tetragonal SrMnSb2 in P4/nmm by PBEsol+DMFT => maximum long-time d-shell magnetic moment in the paramagnetic phase 4.686 μ_B, largest instantaneous d-shell magnetic moment 4.722 μ_B
monoclinic Cs2UO2Cl4 in C2/m, (001) in-plane biaxial strain of +1.5% by MGGAC => calculated bandgap 2.44 eV
tetragonal UGeO4 in I41/amd by r2SCAN => maximum site-projected spin moment 1.984 μ_B
zircon-type HfSiO4, ε_[110] = -0.75%, uniaxial by r2SCAN => mean transverse strain ε_trans 0.272 %
hexagonal AlAuB4 in P6/mmm by LDA => ΔE_f 0.25 eV atom⁻¹
orthorhombic BaAg2GeSe2Te2 in Fmm2 by PBEsol => ΔE_f -0.57 eV atom⁻¹
Ni3GeTe2 in P63/mmc by HSE06 (remark: doubtful: it includes the strain energy of another functional's geometry) => ΔE_f -0.32 eV atom⁻¹
triclinic HgInBr4 in P-1 by MACE-MPA-0+D3(BJ) (machine-learned potential) => lowest optical-branch frequency at the BZ center (negative for an imaginary mode) 20.73 cm⁻¹
orthorhombic BiSbO4 in Cmc21 by r2SCAN => average electron effective mass 1.57 mₑ
Au4Ag2Cd3 in C2/m, -1.6% biaxial strain in the (010) plane by MACE-MPA-0 (machine-learned potential) => strain energy 3.005 meV per atom, mean in-plane stress σ_∥ (positive = tensile) -1.470 GPa
rhombohedral TiRuCN in R3m by PBEsol => ΔE_f -0.47 eV atom⁻¹
monoclinic Al5Sn2 in C2/m by PBEsol => average nearest-neighbor distance at the 12-coordinate Al site 3.053 Å
wurtzite-stannite Cu2HgGeS4, (010) in-plane biaxial strain of +2.25% by HSE06 => a-axis lattice constant 7.906 Å, lattice constant b 6.466 Å, c-axis lattice parameter 6.480 Å, D_calc 5.299 g/cm^3, ⟨d_NN⟩ 2.311 Å, shortest Ge–X distance (X in the first shell) 2.240 Å [measured: Cu2HgGeS4 (Pmn21): a = 7.688, b = 6.556, c = 6.314 Å (X-ray powder diffraction, on the paper's own axes); unstrained Cu2HgGeS4 (wurtz-stannite, Pmn21): density 5.526 g/cm³ (300 K, X-ray)]
tetragonal Rh8Ge in I4/mmm, (110) in-plane biaxial strain of +3% by CHGNet 0.3.0 (machine-learned potential) => strain energy 7.795 meV per atom, mean in-plane stress σ_∥ (positive = tensile) 2.112 GPa
triclinic BaSc2Te4O12 in P-1 by HSE06 => V/N 17.2 A^3/atom
monoclinic TlAsP2S6 in P21 by M05 => calculated direct gap E_g,dir 3.918 eV
orthorhombic V2Al5Fe in Cmmm, pressure: 5 GPa by r2SCAN => calculated bandgap 0.00 eV
cubic Ni2AuAl in F-43m by LDA => V/N 12.5 A^3/atom
orthorhombic PtNO2F6 in Cmmm, pressure: 2 GPa by rev-vdW-DF2 => optical reflectivity at a wavelength of 589 nm 17.20 %, refractive index at 589 nm 2.121, extinction coefficient k at 589 nm 0.711, refractive index at 193 nm 2.706, extinction coefficient k at 193 nm 1.063
trigonal W3TaS2Se4Te2 in P3m1, ordering with P3m1 symmetry, 4% of pairs unlike by mBEEF => N(E) within ~0.4 eV of E_F 0.240 states/eV per atom
rhombohedral Sc2Pd4ZnIn in R-3m, (11-20) in-plane biaxial strain of +0.75% by PBEsol => calculated bandgap 0.00 eV
monoclinic ordered TiTaSe3.5Te0.5 in Pm, (001) in-plane biaxial strain of -2% by r²SCAN+D3(BJ) => N(E) within ~0.4 eV of E_F 0.415 states/eV per atom, strain energy 9.322 meV per atom, mean in-plane stress σ_∥ (positive = tensile) -3.261 GPa
monoclinic Cd2MgWO6 in P21/c by r2SCAN => lowest photon energy hν with α ≥ 10 μm⁻¹ 3.448 eV, optical reflectivity at a wavelength of 589 nm 17.91 %, refractive index at 589 nm 2.468, extinction coefficient k at 589 nm 0.000, refractive index at 193 nm 1.606, extinction coefficient k at 193 nm 0.759
TaMnPd6 in P-6m2 by PET-OMat-S (machine-learned potential) => stiffness matrix element C44 54.25 GPa, Poisson's ratio ν_H in the Hill approximation 0.279, polycrystalline longitudinal sound velocity 4.415 km/s, polycrystalline transverse sound velocity 2.443 km/s, θ_D from elastic constants 327.1 K